Computed values

hexagonal DyCu3B2 (dysprosium copper boride) [P6/mmm]
functional: PET-OMat-S (machine-learned potential)
shear modulus (Hill average): 67.77 GPa
Young's modulus (Hill average): 175.4 GPa
elastic constant C11: 233.5 GPa
elastic constant C12: 72.07 GPa
elastic constant C13: 114.0 GPa
elastic constant C33: 211.6 GPa

orthorhombic AgO<sub>2</sub>F [#20]
functional: rev-vdW-DF2
density of states within about 0.2 eV of the Fermi level: 0.166 states/eV per atom

monoclinic PbSn<sub>4</sub>Te<sub>5</sub> [#12]
functional: PET-OMat-S (machine-learned potential)
lowest optical phonon at the zone centre (negative if imaginary): -28.28 cm⁻¹

Mg2GeO4 [Fd-3m]
functional: PBEsol
lowest optical phonon at the zone centre (negative if imaginary): 204.2 cm⁻¹
mean electronic relative permittivity: 3.380
long-wavelength refractive index (mean over directions): 1.839
birefringence (extraordinary less ordinary index): 0.000
lab value: refractive index 1.769 (powder, at 589 nm, grain immersion in white light)